DFT results

According to LDA, Bi2ZnB2O7 (Pba2) has a volume of 11.7 Å³/atom. Measurements on it find a volume of 12.13 Å³/atom (293 K, diffraction).